Computed values

compound & symmetry & experimental value & functional & remark & energy of formation [eV per atom] \\
\hline
niobium tin carbide MAX phase & - & - & PBE0 & - & -0.55 \\
rock-salt TiN & Fm-3m & formation enthalpy -1.74 eV/atom (NaCl type, 298 K) & revTPSS & - & -1.84 \\
trigonal lead germanate & P3, trigonal & - & SCAN & - & -1.49 \\
monoclinic Zn₂MoO₇Se & P2₁, monoclinic & - & HSE06 & - & -1.51 \\
cubic cerium nitride & Fm-3m, cubic & formation enthalpy -326.6 kJ/mol (298 K) & PET-OMat (a learned potential that was trained on PBE), at its own relaxed structure and not DFT's & - & -1.50 \\
triclinic potassium dimolybdate & P-1, triclinic & - & r2SCAN0 & - & -2.18 \\
trigonal CsTa₃O₁₂Se₂ & P-3m1, trigonal & - & B3LYP & - & -2.33 \\
Li2GeO3 & Cmc21 & - & r2SCANh & - & -2.14 \\
NZP-type RbTi₂P₃O₁₂ & - & - & revTPSS & - & -2.58 \\
cubic trimanganese silicide & Fm-3m, cubic & formation enthalpy -137 kJ/mol, or -0.356 eV/atom (298 K) & PBE & - & -0.31 \\
monoclinic samarium phosphate & P2₁/c, monoclinic & formation enthalpy -1966 kJ/mol (monazite, powder, 298.15 K, high temperature drop solution calorimetry) & PBE0 & - & -3.16 \\
orthorhombic Sr₄V₂O₂₁Se₆ & Fdd2, orthorhombic & - & BEEF-vdW & - & -1.80 \\
Ta2NiS5 & Cmcm & - & r2SCAN-L & - & -1.03 \\
tetragonal AuHf & P4/nmm, tetragonal & - & vdW-DF-cx & - & -0.58 \\
α-beryllium chloride & - & formation enthalpy -494 kJ/mol (SiS2 type) & B3LYP & it relaxed far from the starting structure & -1.65 \\
orthorhombic In₂Eu₃P₄ & Pnnm, orthorhombic & - & HSE06+D3 & - & -1.02 \\
Pd2ZrSn & Fm-3m & - & HSE06, corrected for spin-orbit coupling & - & -0.90 \\
Pb3O4 & P42/mbc & formation enthalpy -718.6 kJ/mol (298 K, Kubaschewski thermochemical tables) & HSE06, corrected for spin-orbit coupling & - & -0.86 \\
orthorhombic Cu₃BiS₃ & P2₁2₁2₁, orthorhombic & formation enthalpy -209.9 kJ/mol (powder, 298 K, EMF with solid electrolyte) & HSE06, corrected for spin-orbit coupling & - & -0.30 \\
ZrIr & Pm-3m & - & HSE06, corrected for spin-orbit coupling & - & -0.87 \\
alpha-BaZn2As2 & Pnma & - & r2SCAN & - & -0.84 \\
monoclinic CuBaB₂O₅ & C2, monoclinic & - & LDA & - & -2.45 \\
tetragonal dinickel boride & I4/mcm, tetragonal & formation enthalpy -63.8 kJ/mol, or -0.22 eV/atom (tetragonal, 298 K) & PBEsol & - & -0.35 \\
Co2MnGe & Fm-3m & formation enthalpy -0.328 eV per atom (give or take 0.031, at 298 K, by direct synthesis calorimetry) & revTPSS & - & -0.35 \\
tetragonal CuBaTeF & P4/nmm, tetragonal & - & RPBE & - & -1.88 \\
hexagonal Sc₅Ge₃ & P6₃/mcm, hexagonal & - & PET-OMATPES (a learned potential that was trained on r2SCAN), at its own relaxed structure and not DFT's & - & -0.92 \\
cubic lanthanum zirconate & Fd-3m, cubic & formation enthalpy -4102 kJ/mol (powder, 298 K, high-temperature oxide melt drop solution calorimetry) & r2SCANh & - & -3.84 \\
HoIr2 & Fd-3m & - & HSE06, corrected for spin-orbit coupling & - & -0.91 \\
orthorhombic palladium diselenide & - & - & revTPSS & - & -0.21 \\
orthorhombic dysprosium(III) sulfide & Pnma, orthorhombic & - & PBEsol & - & -2.15 \\
orthorhombic MgCs₂Ge₃Se₈ & P2₁2₁2₁, orthorhombic & - & HSE06 & - & -0.83 \\
orthorhombic calcium tantalum oxynitride & Pmc2₁, orthorhombic & - & r2SCAN+D4 & - & -2.72 \\